Formula & Symmetry & experimental value & Theory & Result \\
\hline
Os2Ce2Si2C & C2/m, no. 12 & - & r2SCAN meta-GGA & site moments (Ce) 0.84 μB \\
SnCe2S5 & Pbam, no. 55 & ordered moment = 1.15 μB (for Ce, in the basal plane, 1.8 K, SQUID magnetometry) & r2SCAN meta-GGA & site moments (Ce) 0.96 μB \\
NpSr2Rb3O6 & C2/m, no. 12 & - & r2SCAN+U & site moments (Np) 1.88 μB \\
Ni5Co2Fe & Pbam, no. 55 & - & r2SCAN meta-GGA & site moments (Fe) 3.01 μB; site moments (Co) 1.97 μB \\